* Sc₄SiTe₃ [I4/mmm]: MACE-MPA-0 (machine-learned potential) volume 24.5 Å³ per atom
* In₃Ga₂P₅ [I4̄m2]: r²SCAN volume 23.4 Å³ per atom
* Ag₄Pd₂InSb [Immm]: HSE volume 18.2 Å³ per atom
* EuFe₂Si₂ [I4/mmm]: r²SCAN (remark: doubtful: it relaxed to a cell whose proportions differ from the given one's by over 8%) volume 16.1 Å³ per atom
* Ca₂Cu₈Sb₃As [Amm2]: GGA-PBEsol volume 17.1 Å³ per atom
* monoclinic NaNiO₂: PET-OMat-S (machine-learned potential) volume 10.2 Å³ per atom; vs observed: volume 9.98 Å³/atom (diffraction)
* Hf₂IrAl₈ [P4/mmm]: PET-OMat-S (machine-learned potential) volume 17.1 Å³ per atom
* ScInAl₄N₆ [Cm]: GGA-PBEsol volume 11.9 Å³ per atom
* Ba₂SrCaTi₄O₁₂ [I4mm]: GGA-PBEsol volume 12.1 Å³ per atom
* NbNiGe [Pnma]: GGA-PBEsol volume 13.9 Å³ per atom
* IrSi [P2₁/c]: MACE-MPA-0 (machine-learned potential) volume 13.7 Å³ per atom; vs observed: IrSi (Pnma): volume 13.99 Å³/atom (diffraction)
* β-quartz GeO₂: r²SCAN volume 16.4 Å³ per atom; vs observed: GeO2 (P42/mnm): volume 9.23 Å³/atom (diffraction)
* InGa₂N₂As [Imm2]: r²SCAN volume 16.0 Å³ per atom
* SnGe4Se4Te [R3m]: PET-MAD-S 1.6 (machine-learned potential) volume 25.6 Å³ per atom
* Sr₂GeO₄ [I4/mmm]: HSE volume 13.0 Å³ per atom
* YAgSTe [C2/m]: r²SCAN volume 25.8 Å³ per atom
* UB₂O₆ [C2]: MACE-MPA-0+D3(BJ) (machine-learned potential) volume 13.4 Å³ per atom; vs observed: volume 12.88 Å³/atom (296 K, diffraction)
* CaZnSn [Pnma]: GGA-PBEsol volume 23.0 Å³ per atom; vs observed: CaZnSn (P63mc): volume 23.86 Å³/atom (diffraction)
* LaRh₂Si₂ [Fmmm]: PBEsol+U volume 17.1 Å³ per atom
* Pt₄Se₃S [Pm3̄m]: SevenNet-l3i5 (machine-learned potential) volume 18.1 Å³ per atom
* CdHgV₂O₆ [P1]: HSE06+D3(BJ) volume 14.8 Å³ per atom
* Ti₄VBi₂ [I4/mcm]: r²SCAN volume 20.5 Å³ per atom
* YScFe₂CGe₂ [Cm]: r²SCAN volume 15.1 Å³ per atom
* HgIn₂PbI₂Cl₂ [Cm]: PET-OMat-S+D3(BJ) (machine-learned potential) volume 33.4 Å³ per atom